First-principles data

Compound, Space group, System, Theory, Remark, Result, experiment
zinc blende aluminium arsenide(110), F-43m, 10.0 Å film, MS2, -, EA 4.48 eV, AlAs (F-43m): electron affinity 3.5 eV (approximate value)
MoTaSe₄, P-6m2, "point defect Cl_Se (next to 3 Ta), 1 in 16", vdW-DF2, -, mean density of states in a window of roughly ±0.4 eV centred on E_F 0.255 states/eV per atom, -
ZrSi2, Cmcm, "(001) surface, 3.7 Å film", DFT (PBEsol), -, electron work function 4.23 eV, ZrSi2 (Cmcm): work function 3.95 eV
ZnMgCl₄, P-4m2, "point defect Au_Mg, 1 in 4", DFT (PBEsol), doubtful: it includes the strain energy of another functional's geometry, substitution energy E_sub 4.95 eV, -
SrGeTeS₆, P312, -, DFT (PBEsol), doubtful: it includes the strain energy of another functional's geometry, ΔH_f -0.36 eV/atom, -
CuPt-ordered GaInP₂, R3m, "point defect Si_P (next to 3 Ga and 1 In), 1 in 14", DFT (PBE), -, lattice parameter a 4.047 Å; unit-cell parameter c 20.06 Å; average of the 4 shortest interatomic distances from the doping site 2.475 Å; atomic volume change ΔΩ/Ω_0 0.388 %, -
PtZrS₂Te₂, Pm, "ultrathin sheet, 1 layer", DFT (r2SCAN), doubtful, electron work function 4.43 eV, -
lanthanum yttriate(11-20), P3m1, 7.6 Å film, PBE0@PBE, -, valence band maximum below the vacuum level 5.74 eV, -
Z-phase CrNbN(100), -, 7.5 Å film, vdW-DF-cx, "doubtful: the cells may be in different spin or electronic states, so their differences needn't come from the stated change", γ_surf 3.66 J/m2, -
SnAl₃Y₂Si, Cm, "point defect As_Sn, 1 in 4", DFT (PBEsol), -, mean density of states in a window of roughly ±0.4 eV centred on E_F 0.288 states/eV per atom, -
SnSc₂O₅(001), Cmcm, 15.7 Å film, DFT (LDA), -, computed band gap 3.23 eV, -
Ti₂HfZrO₈, P2, -, MACE-MPA-0 (machine-learned potential), -, ΔH_f -3.40 eV/atom, -
ZnCdNF, P3m1, -, SevenNet-0 (machine-learned potential), -, Voigt–Reuss–Hill shear modulus 14.98 GPa; E_VRH 39.27 GPa; elastic stiffness constant C11 107.1 GPa; elastic stiffness constant C12 61.16 GPa; elastic stiffness constant C13 11.56 GPa; elastic stiffness constant C33 26.22 GPa, -
molybdenum(110), Im-3m, 6.7 Å film, DFT (r2SCAN), -, electron work function 4.70 eV, work function 4.95 eV ((110) face)
ZnAg₂, I4/mmm, "point defect Li_Zn, 1 in 9", PET-OMat-S (machine-learned potential), -, substitution energy E_sub -0.53 eV, -
rutile hafnium(IV) oxide(110), P4₂/mnm, 13.8 Å film, DFT (PBE), -, EA 3.61 eV, HfO2 (phase not stated): electron affinity 2.5 eV
wurtzite aluminium antimonide(11-20), -, 8.7 Å film, rSCAN, -, computed minimum direct band gap 1.608 eV, "AlSb (F-43m): smallest direct gap 2.22 eV (single crystal, 300 K, p-type, electroreflectance)"
VNbN₂(11-20), P-6m2, 7.2 Å film, DFT (PBEsol), -, computed band gap 0.00 eV, -
SnTaBa₂O₆, P4/mmm, "neutral point defect V_Ba (site 2 of 3), 40-atom cell, from the pure elements", DFT (PBEsol), doubtful, E_form 2.38 eV, -
BiSb₃Se₂TeS₃, Cm, -, PBE+D4, -, excess enthalpy over a mechanical mixture of Cm BiSb₃Se₂Te₄ and Cm BiSb₃Se₂S₄ 41.57 meV per atom, -
c-elemental silicon, -, -, DFT (r2SCAN), -, highest Gamma-point phonon wavenumber of the calculated cell 518.0 cm^-1, -
olivine lithium manganese arsenate, -, -, DFT (r2SCAN), not the ground state, magnetization M 0.71 μB per atom, -
MoW₃SSe₇, P3m1, "neutral point defect V_Se (site 2 of 7), 36-atom cell, from the pure elements", r²SCAN+D3(BJ), -, E_form 3.19 eV, -
Pd₂GeSi(100), Pmma, 9.8 Å film, DFT (PBEsol), -, mean density of states in a window of roughly ±0.2 eV centred on E_F 0.244 states/eV per atom, -